{"compound": "CuIrS2", "space_group": "P21/m", "system": "titanium at the iridium position (TiIr), substitution level 1/8", "method": "SevenNet-0 (machine-learned potential)", "substitution energy [eV]": -2.40}
{"compound": "Nb4CrN5(001) surface", "space_group": "I4/m", "system": "film 4.3 angstroms in thickness", "method": "hybrid DFT (HSE06)", "magnetic moment [μB/atom]": 0.30}
{"compound": "AgTaF6", "space_group": "P42/mcm", "system": "chlorine at the fluorine position (ClF) (site 1 of 2), substitution level 1/24", "method": "DFT-PBEsol", "substitution energy [eV]": 2.10}
{"compound": "Cr2InCl6", "space_group": "P-31m", "system": "(11-20) surface, 12.4 Å film", "method": "DFT (r2SCAN)", "surface energy [J/m2]": 0.10}
{"compound": "Hf2ZrTiN4", "space_group": "P4/mmm", "system": "lead at the zirconium position (PbZr), substitution level 1/4", "method": "DFT (r2SCAN)", "density of states within about 0.4 eV of the Fermi level [states/eV per atom]": 0.341}
{"compound": "Pd8TeSe", "space_group": "C2", "method": "PET-OMAD-S (machine-learned potential)", "elastic Debye temperature [K]": 213.6}
{"compound": "BiInSe3(100) surface", "space_group": "Pnma", "system": "film 9.8 angstroms in thickness", "method": "hybrid DFT (HSE06)", "electron affinity [eV]": 5.06}
{"compound": "Bi2Se3", "space_group": "R-3c", "system": "neutral bismuth-on-selenium antisite defect (BiSe), calculated in a cell of 30 atoms", "method": "DFT-PBEsol", "remark": "doubtful", "net spin moment of the cell [μB]": 0.333, "largest spin moment on one atom [μB]": 0.084}
{"compound": "MoAs", "space_group": "P-6m2", "method": "DFT (LDA)", "density of states within about 0.4 eV of the Fermi level [states/eV per atom]": 0.498}
{"compound": "C38-type MnAlGe(100) surface", "system": "film 3.8 angstroms in thickness", "method": "DFT-PBEsol", "mean distance to the nearest neighbour [Å]": 2.498, "distance between the film's outermost nuclei [Å]": 2.622, "shortest distance between two atoms [Å]": 2.492}
{"compound": "TiCoNiGa", "space_group": "F-43m", "method": "DFT-PBEsol", "volume [Å³/atom]": 12.1}
{"compound": "Mg2Zn3Ga4(110) surface", "space_group": "Fmmm", "system": "film 8.8 angstroms in thickness", "method": "hybrid DFT (HSE06)", "remark": "doubtful: it includes the strain energy of another functional's geometry", "surface energy [J/m2]": 0.64}
{"compound": "Sr4SbP2", "space_group": "I-42d", "system": "neutral Sb-on-P antisite, 28-atom cell, from the pure elements", "method": "DFT (r2SCAN)", "formation energy [eV]": 0.02}
{"compound": "Co2Al2Si", "space_group": "P-3m1", "method": "DFT (r2SCAN)", "density of states within about 0.4 eV of the Fermi level [states/eV per atom]": 0.561}
{"compound": "MoRuCoAl9", "space_group": "R3", "method": "DFT (r2SCAN)", "lattice constant a [Å]": 4.848, "lattice constant c [Å]": 25.49}
{"compound": "Al2SnWO8", "space_group": "Cm", "system": "antimony at the tin position (SbSn), substitution level 1/4", "method": "optB88-vdW", "calculated widest gap near the Fermi level [eV]": 2.022, "calculated gap between filled and empty levels [eV]": 0.059}
{"compound": "Sr2Rh3Pt", "space_group": "R-3m", "system": "neutral strontium vacancy (VSr), 24-atom cell, μ_i = μ_i(pure element)", "method": "PET-OMAD-S (machine-learned potential)", "formation energy [eV]": 3.17}
{"compound": "RuCoAl(001) surface", "space_group": "Cmcm", "system": "film 6.4 angstroms in thickness", "method": "DFT (LDA)", "density of states within about 0.2 eV of the Fermi level [states/eV per atom]": 1.557, "spin polarisation near the Fermi level [%]": -13.90, "largest spin moment on one atom [μB]": 1.309}
{"compound": "Zr4IrPt(101) surface", "space_group": "P4/mcc", "system": "film 4.2 angstroms in thickness", "method": "DFT (r2SCAN)", "surface energy [J/m2]": 1.79}
{"compound": "Sc3Sb2Te", "space_group": "P63/mmc", "method": "DFT (r2SCAN)", "lattice constant a [Å]": 4.169, "lattice constant c [Å]": 20.35}
{"compound": "Ba4In4As3P", "space_group": "Pm", "method": "hybrid DFT (HSE06)", "density of states within about 0.4 eV of the Fermi level [states/eV per atom]": 0.139}
{"compound": "Hf2Pt9Bi", "space_group": "P4/mmm", "system": "neutral platinum vacancy (VPt) (site 3 of 4), calculated in a cell of 24 atoms", "method": "DFT (r2SCAN)", "mean outward shift of the defect site's first shell of neighbours [Å]": -0.033, "largest shift of a host atom [Å]": 0.132}
{"compound": "Pd2Ag7(0001) surface", "space_group": "P-31m", "system": "film 20.8 angstroms in thickness", "method": "DFT (r2SCAN)", "mean distance to the nearest neighbour [Å]": 2.839, "distance between the film's outermost nuclei [Å]": 18.61, "shortest distance between two atoms [Å]": 2.832}
{"compound": "SiGe", "space_group": "R3", "system": "neutral germanium-on-silicon antisite defect (GeSi) (next to 2 Ge and 2 Si), calculated in a cell of 32 atoms", "method": "DFT (r2SCAN)", "mean outward shift of the defect site's first shell of neighbours [Å]": 0.044, "largest shift of a host atom [Å]": 0.046}
{"compound": "MgAgPdAl2", "space_group": "P-1", "method": "SOGGA", "formation energy [eV/atom]": -0.37}
{"compound": "SrZn3", "space_group": "R-3m", "method": "MACE-MPA-0 (machine-learned potential)", "lowest optical phonon at the zone centre (negative if imaginary) [cm⁻¹]": 53.33}
{"compound": "PtNiCu2Al6", "space_group": "Cm", "system": "manganese at the platinum position (MnPt), substitution level 1/4", "method": "SCAN+rVV10", "density of states within about 0.4 eV of the Fermi level [states/eV per atom]": 0.242}
{"compound": "RuAgF6", "space_group": "P-31c", "method": "AK13", "largest spin moment on one atom [μB]": 2.169}
{"compound": "MnAgAl2", "space_group": "P4/mmm", "system": "neutral manganese vacancy (VMn), 32-atom cell, μ_i = μ_i(pure element)", "method": "vdW-DF2", "remark": "doubtful: it includes the strain energy of another functional's geometry", "formation energy [eV]": 0.49}
{"compound": "cubic Sr2NiMoO6", "experiment": "Sr2NiMoO6 (I4/m): formation enthalpy = -2418 kJ/mol (powder, 298.15 K, drop solution calorimetry)", "method": "DFT (LDA)", "remark": "doubtful: it includes the strain energy of another functional's geometry", "formation energy [eV/atom]": -2.55}
{"compound": "PtSe4", "space_group": "P21/c", "system": "freestanding sheet, 1 monolayer", "method": "HSE06+D3(BJ)", "remark": "doubtful", "calculated band gap [eV]": 0.40}
{"compound": "La5Co2Te", "space_group": "Fmmm", "system": "nickel at the cobalt position (NiCo), substitution level 1/8", "method": "DFT-PBEsol", "remark": "doubtful: the cells may differ in a second way, such as a distortion that only some of them made, so their differences needn't come from the stated change", "lattice constant a [Å]": 10.94, "lattice constant b [Å]": 11.52, "lattice constant c [Å]": 13.44, "mean distance from the doped site to its 9 nearest neighbours [Å]": 3.054, "change in volume per atom [%]": 0.971}